DFT (r2SCAN) predicts that t-Te (+3.6% [0001] uniaxial strain, lateral dimensions fixed) (remark: without LO-TO splitting) has a highest phonon wavenumber at q = 0 (without LO–TO splitting) of 138 cm⁻¹. As measured, unstrained Te (P3221) has a highest zone-centre phonon of 141 cm⁻¹ (Raman at room temperature). DFT (PBEsol) gives a sheet of GeBiSbTe4 (remark: doubtful) an electron affinity (EA) of 4.79 eV. DFT (LDA) predicts that nevskite (BiSe) (+0.5% biaxial strain parallel to (0001)) has a cell volume per atom of 28.3 Å3/atom. Experiment gives unstrained BiSe (Fm-3m) a volume of 26.87 Å³/atom (diffraction). DFT (PBE) gives VNbS4 [Cmmm] a distance from Nb to its farthest first-shell neighbor of 2.509 Å.